Calculated properties

compound & space group & system & theory & cell volume per atom [Å³/atom] & measured \\
\hline
PtNiB2 & Pmn2_1 & - & vdW-DF2 & 11 & - \\
LaAg2Au2 & Immm & - & r2SCAN+SOC & 22 & - \\
Pt2GeSi & Pmn21 & - & DFT (r2SCAN) & 16 & - \\
Ca4NPSe & Cmcm & - & DFT (r2SCAN) & 23 & - \\
Ta2WC2Si & I4mm & - & hybrid DFT (HSE06) & 13 & - \\
wurtzite GaP & P63mc & at 1 GPa & WC & 20 & GaP (F-43m) at ambient pressure: volume = 20.24 Å³/atom (diffraction) \\
HfW2C3 & P-3m1 & - & SevenNet-l3i5 (machine-learned potential) & 11 & - \\
AgAl4 & R-3m & +1% uniaxial strain along [11-20] & HSEsol & 16 & - \\
Ca3MgO4 & Cmmm & uniaxial [001] strain of +1.6% & MACE-MPA-0+D3(BJ) (machine-learned potential) & 13 & - \\
Sn2Ge5Si & P3m1 & -1.5% uniaxial strain along [0001] & DFT (r2SCAN) & 25 & - \\
Ba2Rh2Si3Ge3 & C2 & -0.75% uniaxial strain along [001] & DFT (r2SCAN) & 20 & - \\
delafossite LaCuO2 & R-3m & -1.2% biaxial strain in the (0001) plane & SCAN+rVV10 & 18 & unstrained LaCuO2 (R-3m): volume = 18.10 Å³/atom (diffraction) \\